First-principles data

Calculations on Ge3 La4 Se3 Y2 in C2/m with r2SCAN yield a theoretical band gap of 0.0 eV.

Calculations on Ga2Se2Te in R3m (on the lattice of Sb2Se2Te) with HSE06 yield a theoretical band gap of 0.0 eV.

Calculations on GeS in Imma (at 1.5 GPa) with vdW-DF-cx yield a theoretical band gap of 0.0 eV. Measurements on GeS (Pnma) at ambient pressure find a band gap of 1.59 eV (single crystal, room-temperature absorption).

Calculations on K1 O2 Ta1 in R3m with DD-r²SCANH yield a theoretical band gap of 2.4 eV.

Calculations on WIrNi4 in F-43m with r2SCAN yield a theoretical band gap of 0.0 eV.

With LDA, we obtain for Ca2MgSi2O7 in P-421m a theoretical band gap of 4.4 eV. In the lab, Ca2MgSi2O7 (P-421m) shows an optical gap of 7.0 eV (roughly, between 10 K and room temperature, from the excitation spectra of Eu²⁺).

With r²SCAN0, we obtain for ordered CuIn₀.₅Al₀.₅Se₂ in Fmm2 a theoretical band gap of 2.1 eV.

Calculations on Cd3 S1 Sn3 Te5 in Cm (keeping the Sn₃Ge₃STe₅ lattice) with HSE06 yield a theoretical band gap of 0.0 eV.

Calculations on Ca1 O4 Sb2 in I4/mmm with SCAN yield a theoretical band gap of 1.7 eV.

Calculations on Pt2 Ta1 Ti1 in P4/mmm (keeping the TaTiRu₂ lattice) with LDA yield a theoretical band gap of 0.0 eV.

Calculations on S2 Sc2 Se1 in R3̄m with HLE17 yield a theoretical band gap of 2.1 eV.

With TASK, we obtain for ordered Ge₀.₅Si₀.₅C in R3m (pressurized to 1.5 GPa) a theoretical band gap of 0.0 eV.

Calculations on Ni4 Pd3 in I4/mmm (keeping the Ni₄Ag₃ lattice) with HSE06 yield a theoretical band gap of 0.0 eV.

Calculations on Al1 Cr1 O2 Zr6 in Amm2 (pressurized to 2 GPa) with WC yield a theoretical band gap of 0.0 eV.

Calculations on MgHg7Te8 in I-42m with vdW-DF yield a theoretical band gap of 0.0 eV.

With HSE06, we obtain for Ta8Cr in I4/mmm a theoretical band gap of 0.0 eV.

With evGW@r²SCAN, we obtain for C₆H₈Al₂O₄ in P1̄ a theoretical band gap of 5.6 eV.

Calculations on Sb2 Sn2 Te5 in P3̄m1 with r²SCAN+rVV10 yield a theoretical band gap of 0.3 eV.

With rev-vdW-DF2, we obtain for S1 Sb1 in C2/c (pressurized to 3 GPa) a theoretical band gap of 0.2 eV.

Calculations on ordered ZnGeP₀.₅As₁.₅ in Fmm2 with WC yield a theoretical band gap of 0.0 eV.

Calculations on O3 Pd1 Te1 in P2₁/m ((001) biaxial strain, ε = +1%) with N12 yield a theoretical band gap of 0.6 eV.

With r2SCAN, we obtain for Fe2 Pd7 in P3̄1m a theoretical band gap of 0.0 eV.

Calculations on Ag1 Ba2 Co1 N1 in P4/mmm with LAK yield a theoretical band gap of 0.0 eV.

With PBEsol, we obtain for Zn6S5Se in P31m a theoretical band gap of 2.0 eV.